Simulation summary

formula  space group  system  functional  result  measured
CaS (calcium sulfide)  P6<sub>3</sub>/mmc  ε_[11-20] = +0.5%, uniaxial  BEEF-vdW  cell volume per atom 24.1 A^3/atom  unstrained CaS (Fm-3m): volume = 23.03 Å³/atom (diffraction)
Rb3BAs2  C2/c  -  PET-MAD-S 1.6 (machine-learned potential)  wavenumber of the lowest-lying optical phonon at the Brillouin zone centre (negative if imaginary) 44.17 cm⁻¹  -
V<sub>3</sub>Ta<sub>2</sub>NbC<sub>6</sub> (vanadium tantalum niobium carbide)  P4mm  -  HSE06  cell volume per atom 10.0 A^3/atom  -
Sc2HfN2  Immm  -  r²SCAN  cell volume per atom 13.9 A^3/atom  -
Tl2MnCl5Br  I4mm  -  GGA-PBEsol  Θ<sub>D</sub> (elastic) 148.3 K  -
intermetallic PdNi<sub>2</sub>AgSn<sub>2</sub>  Cmmm  biaxially strained by +1.6% in the (100) plane  HSE12s  calculated E<sub>gap</sub> 0.00 eV  -
intermetallic ScTa<sub>2</sub>Al<sub>4</sub>  I4/mmm  -  HSE06  bulk elastic modulus 133 GPa  -
zircon-type YVO<sub>4</sub>  -  +1.5% shear, axes [001] and [100]  HISS+SOC  calculated E<sub>gap</sub> 5.39 eV  unstrained YVO4 (zircon, I41/amd): band gap = 3.8 eV (single crystal, optical absorption and reflectance)